Simulation summary

r²SCAN run on Sc2CrIr5B2 (space group P4/mbm, no. 127), substitutional gallium impurity at the boron site (GaB), 1-in-8 replacement finished: a-axis lattice constant = 9.364 angstrom, cell parameter along the c axis = 3.118 angstrom, avg. dopant–NN distance (6 neighbors) = 2.402 angstrom, relative change in volume per atom = 2.052 %
r²SCAN run on Bi2GeO5 (space group Cmc21, no. 36) finished: a-axis lattice constant = 15.73 angstrom, lattice constant b = 5.521 angstrom, cell parameter along the c axis = 5.400 angstrom, density = 8.079 g/cm³, average nearest-neighbor distance = 1.962 angstrom, average nearest-neighbor distance around Bi (CN = 6) = 2.380 angstrom [experimental value: a = 15.667, b = 5.493, c = 5.376 Å (diffraction, on the paper's own axes)]
r²SCAN run on Ca9Sn3O2 (space group P-3m1, no. 164), substitutional magnesium impurity at the calcium site (MgCa) (14-fold site), 1-in-18 replacement finished: a-axis lattice constant = 6.874 angstrom, cell parameter along the c axis = 8.413 angstrom, avg. dopant–NN distance (2 neighbors) = 2.283 angstrom, relative change in volume per atom = -1.452 %
r²SCAN run on IGZO (space group R3m, no. 160), substitutional tungsten impurity at the gallium site (WGa), 1-in-4 replacement finished: a-axis lattice constant = 3.358 angstrom, cell parameter along the c axis = 25.97 angstrom, avg. dopant–NN distance (5 neighbors) = 1.983 angstrom, relative change in volume per atom = 3.687 %
r²SCAN run on Y3Pt2Au3 (space group P31m, no. 157) finished: a-axis lattice constant = 7.340 angstrom, cell parameter along the c axis = 3.656 angstrom
r²SCAN run on BaIrCu (space group C2/m, no. 12) finished: a-axis lattice constant = 11.76 angstrom, lattice constant b = 4.446 angstrom, cell parameter along the c axis = 6.153 angstrom
r²SCAN run on ScInS3, substitutional lanthanum impurity at the scandium site (LaSc) in a sheet, 1-in-4 replacement finished: a-axis lattice constant = 3.958 angstrom, lattice constant b = 6.575 angstrom, geometric thickness (center to center of the outermost atoms) = 7.714 angstrom, avg. dopant–NN distance (6 neighbors) = 2.850 angstrom, change in the in-plane area per atom = 3.962 %
r²SCAN run on γ-titanium aluminide, substitutional silicon impurity at the titanium site (SiTi), 1-in-16 replacement finished: a-axis lattice constant = 2.791 angstrom, cell parameter along the c axis = 4.094 angstrom, avg. dopant–NN distance (12 neighbors) = 2.786 angstrom, relative change in volume per atom = -0.673 %